Computed values

Q: What does MACE-MPA-0+D3(BJ) (machine-learned potential) give for bismuth ruthenate pyrochlore (under biaxial strain of -1% in the (110) plane)?
A: The mean atomic volume is 12.5 A^3/atom.

Q: What does DFT (PBEsol) give for NiFeSbBr (P3m1)?
A: The mean atomic volume is 17.4 A^3/atom.

Task: estimate the DFT (PBEsol) result for NiCoRuSi$_6$ (I4mm) (at p = 6 GPa).
Answer: mean atomic volume 12.9 A^3/atom

Task: estimate the DFT (PBEsol) result for TiHf$_2$N$_3$ (Immm) (under biaxial strain of -3% in the (010) plane).
Answer: mean atomic volume 10.2 A^3/atom

Q: What does r2SCAN meta-GGA give for Pb3Ge5 (C222)?
A: The mean atomic volume is 24.0 A^3/atom.

Q: What does DFT (PBE) give for hafnium nitride (P6$_3$/mmc) (under biaxial strain of -1% in the (0001) plane)?
A: The mean atomic volume is 11.6 A^3/atom.
Experimentally, unstrained HfN (Fm-3m) has a volume of 11.53 Å³/atom (diffraction).

Task: estimate the DFT (PBE) result for CdSrPCl (Pmm2).
Answer: mean atomic volume 27.3 A^3/atom

Q: What does vdW-DF give for HgAs$_2$O$_6$ (P$\bar{3}$1m)?
A: The mean atomic volume is 12.8 A^3/atom.
As measured, it has a volume of 11.28 Å³/atom (293 K, diffraction).

Q: What does DFT (PBE) give for gold dioxide (Fd$\bar{3}$m)?
A: The mean atomic volume is 16.7 A^3/atom.

Task: estimate the r2SCAN+D3(BJ) result for Al$_2$NP (P$\bar{6}$m2).
Answer: mean atomic volume 20.6 A^3/atom

Task: estimate the DFT (PBE) result for zinc-blende SiGe (F$\bar{4}$3m).
Answer: mean atomic volume 21.9 A^3/atom

Task: estimate the DFT (PBEsol) result for NiPdCoFe (Pmmm) (-3% strain applied along the [010] axis).
Answer: mean atomic volume 11.7 A^3/atom

Task: estimate the DFT (PBEsol) result for PdPt$_3$GeSi$_3$ (Pm).
Answer: mean atomic volume 15.1 A^3/atom

Q: What does rev-vdW-DF2 give for Ge$_2$SbGaTe$_5$ (P3m1)?
A: The mean atomic volume is 28.4 A^3/atom.

Task: estimate the DFT (PBE) result for Ga$_2$InP$_2$As (Imm2) (-1.2% strain applied along the [100] axis).
Answer: mean atomic volume 23.6 A^3/atom

Q: What does PET-MAD-S 1.6 (machine-learned potential) give for VTiHf$_3$N$_5$ (Imm2) (+2% strain applied along the [010] axis)?
A: The mean atomic volume is 10.9 A^3/atom.

Task: estimate the DFT (PBE) result for K$_2$Rb$_2$PCl (R$\bar{3}$m).
Answer: mean atomic volume 42.8 A^3/atom

Q: What does GFN1-xTB (tight binding) give for WNbS$_2$Se$_2$ (Pm) (-1.5% strain applied along the [010] axis)?
A: The mean atomic volume is 17.3 A^3/atom.

Q: What does PET-OMAD-S (machine-learned potential) give for InSc$_2$YN$_4$ (Cccm)?
A: The mean atomic volume is 12.3 A^3/atom.

Q: What does MACE-MPA-0+D3(BJ) (machine-learned potential) give for SnZrMg$_4$O$_8$ (P2/m) (under biaxial strain of +4.5% in the (001) plane)?
A: The mean atomic volume is 12.1 A^3/atom.

Task: estimate the r2SCAN meta-GGA result for Al$_3$GaIn$_2$P$_6$ (P$\bar{4}$m2) (under biaxial strain of -1% in the (110) plane).
Answer: mean atomic volume 21.9 A^3/atom

Task: estimate the DFT-LDA result for ferrous chloride (C2/m) (remark: not the ground state).
Answer: mean atomic volume 18.7 A^3/atom
Experiment gives FeCl2 (R-3m) a volume of 21.91 Å³/atom (diffraction).

Q: What does DFT (PBE) give for Pb$_2$SSe (R$\bar{3}$m)?
A: The mean atomic volume is 28.6 A^3/atom.

Task: estimate the DFT-LDA result for gallium nitride (P6$_3$/mmc) (at p = 1.5 GPa).
Answer: mean atomic volume 14.0 A^3/atom
In the lab, GaN (P63mc) at ambient pressure shows a volume of 11.52 Å³/atom (diffraction).

Task: estimate the PET-MAD-S 1.6+D3(BJ) (machine-learned potential) result for ferroelectric LiNbO3 (R3c).
Answer: mean atomic volume 10.4 A^3/atom
In experiments on it, the volume is 10.62 Å³/atom (293 K, diffraction).

Q: What does DFT (PBEsol) give for VTaS$_5$ (I4mm) (at p = 2 GPa)?
A: The mean atomic volume is 29.9 A^3/atom.

Task: estimate the DFT (PBE) result for Al$_2$GaInO$_6$ (Cm).
Answer: mean atomic volume 11.6 A^3/atom

Task: estimate the PET-OMAD-S (machine-learned potential) result for La2AgGaSb4 (P-4m2) (remark: doubtful: it relaxed to a cell whose proportions differ from the given one's by over 8%).
Answer: mean atomic volume 25.4 A^3/atom

Task: estimate the DFT-LDA result for HfGeO4 (Cmmm) (-1.5% biaxial strain in the (001) plane).
Answer: mean atomic volume 10.5 A^3/atom
Experiment gives unstrained HfGeO4 (I41/a) a volume of 10.34 Å³/atom (diffraction).

Task: estimate the DFT (PBE) result for NbRb$_3$Se$_4$ (I$\bar{4}$2m) (at p = 1.5 GPa).
Answer: mean atomic volume 42.7 A^3/atom

Task: estimate the DFT-LDA result for ScGe$_2$SbTe$_5$ (P3m1) (under biaxial strain of +1.2% in the (0001) plane).
Answer: mean atomic volume 28.4 A^3/atom

Q: What does DFT (PBEsol) give for LaPdCu4 (R3m) (at 12 GPa)?
A: The mean atomic volume is 14.3 A^3/atom.